Computed values

When Ba4Hf3O10 (space group I4/mmm) (-2% uniaxial strain along [001]) is calculated with PBEsol, the energy difference ΔE with respect to the unstrained lattice is 4.868 meV per atom and the uniaxial tensile stress (negative in compression) is -5.081 GPa. When TaV2N3 (space group R32, no. 155) is calculated with HSE06, the bulk modulus B is 370 GPa. When Ca6Mg2CN (space group P4/mmm, no. 123) is calculated with LDA, the electronic DOS in a window of about ±0.2 eV centered on the Fermi energy is 0.897 states/eV per atom. We ran r2SCAN+rVV10 on CTi2 (space group P-3m1, no. 164) (on the lattice of CV2) and found that its electronic DOS in a window of about ±0.2 eV centered on the Fermi energy is 0.539 states/eV per atom and its average electron speed at the Fermi level is 3.211 10⁵ m/s. When C3H12BN (space group R3m, no. 160) is calculated with rVV10 (remark: doubtful), the hole effective mass m_h* harmonically averaged over directions is 3.327 m₀. When CaMn2NbO6 (space group P1, no. 1) is calculated with HSE06, the computed band gap is 3.01 eV. When Sr4SeTe3 (space group Cmmm, no. 65) is calculated with BLYP+D3, the computed band gap is 2.16 eV. When C4H5F2NO2 (space group P21/c, no. 14) is calculated with r2SCAN+D3(BJ), the volume is 8.9 Å³ per atom. Experiment gives it a volume of 9.49 Å³/atom (293 K, diffraction). We ran r2SCAN+SOC on Nb3GaN (space group Cmcm, no. 63) (-1.6% biaxial strain in the (001) plane) and found that its electronic DOS in a window of about ±0.2 eV centered on the Fermi energy is 0.473 states/eV per atom. We ran HSE06 on MgNiGa (space group I4mm) and found that its computed band gap is 0.00 eV. When TaPd2 (space group Immm) is calculated with vdW-DF3-opt1, the computed band gap is 0.00 eV. When Co4IrRhSi2 (space group P-4m2) is calculated with HSE06 (remark: doubtful: it relaxed to a cell whose proportions differ from the given one's by over 8%), the volume is 12.0 Å³ per atom. When C2H8MnN2O4Te2 (space group P21/c, no. 14) (at 8 GPa) is calculated with B3PW91, the computed band gap is 2.83 eV. When C2H4N2O2 (space group P21/c, no. 14) (at 3 GPa) is calculated with rVV10, the hole effective mass m_h* harmonically averaged over directions is 2.687 m₀. When InAl5Sb6 (space group Pm) is calculated with HSE06@PBE, the computed band gap is 1.63 eV. We ran r2SCAN on IrCoZn2 (space group P4/mmm, no. 123) and found that its net magnetic moment μ is 0.35 μB/atom. When CsYCl2Br2 (space group R3m, no. 160) (on the lattice of RbYCl2Br2) is calculated with r2SCAN, the computed band gap is 4.60 eV. We ran HSE06 on CsGeBiBr6 (space group P312, no. 149) and found that its wavenumber of the lowest-lying optical phonon at the Brillouin zone centre (negative if imaginary) is -40.47 1/cm. We ran PBEsol on TaW2SiGe (space group Pmc21, no. 26) and found that its enthalpy of formation is -0.04 eV atom⁻¹. When Cu3AgIn5 (space group I-4m2, no. 119) (+3% shear strain between [001] and [100]) is calculated with r2SCAN, the mean nearest-neighbor separation is 2.665 Å, the minimum first-shell distance around Ag is 2.668 Å and the distance from silver to the furthest atom in its first coordination sphere is 3.183 Å. When PdPt3Si4 (space group P-1, no. 2) (-3% uniaxial strain along [100]) is calculated with r2SCAN, the volume is 14.8 Å³ per atom. When CO2 (space group P42/mnm, no. 136) (at 1 GPa) is calculated with HSE06+D3, the electron band mass is 0.71 m₀. When ReSSe (space group Pm, no. 6) is calculated with r2SCAN+D3(BJ), the volume is 19.2 Å³ per atom. When SiGe (space group P-4m2, no. 115) (+1.5% biaxial strain in the (100) plane, other dimensions held) is calculated with HSE06, the threshold energy for strong absorption (10 per micrometer) is 2.613 eV, the optical reflectivity at a wavelength of 589 nm is 35.27 %, the n at 589 nm is 3.924, the extinction coefficient at 589 nm is 0.042, the n at 193 nm is 1.104 and the extinction coefficient at 193 nm is 2.883. We ran HSE06 on TaMoW2 (space group Fm-3m, no. 225) and found that its computed band gap is 0.00 eV. We ran PBEsol on BaAgAl3 (space group I4mm, no. 107) and found that its electronic DOS in a window of about ±0.2 eV centered on the Fermi energy is 0.465 states/eV per atom, its G_VRH is 34.64 GPa, its E_Hill is 87.14 GPa, its C11 is 106.6 GPa, its C12 is 22.12 GPa and its C13 is 48.48 GPa. When TlGaSSe (space group P3m1) (+1.5% uniaxial strain along [1-100]) is calculated with PET-OMat-S+D3(BJ) (machine-learned potential), the energy difference ΔE with respect to the unstrained lattice is 0.988 meV per atom and the uniaxial tensile stress (negative in compression) is 0.834 GPa. When P (space group P42/mnm) is calculated with r2SCAN+D3(BJ), the theoretical density is 2.816 g/cm³, the mean nearest-neighbor separation is 2.048 Å, the a-axis length is 3.511 Å and the first-shell ⟨d⟩ at the P site is 2.048 Å. Measurements on P (phase not stated) find a density of 1.82 g/cm³ (300 K). We ran vdW-DF-cx on Ge3C (space group Imm2, no. 44) and found that its electronic DOS in a window of about ±0.2 eV centered on the Fermi energy is 0.075 states/eV per atom. When Cd4STe3 (space group P-43m) is calculated with PBEsol, the electron band mass is 0.05 m₀. When Ca3ScAu4 (space group P4/mmm, no. 123) (-4.5% biaxial strain in the (001) plane) is calculated with r2SCAN (remark: doubtful), the energy difference ΔE with respect to the unstrained lattice is 27.75 meV per atom. We ran rSCAN on NaHg (space group Pm-3m, no. 221) and found that its computed band gap is 0.00 eV.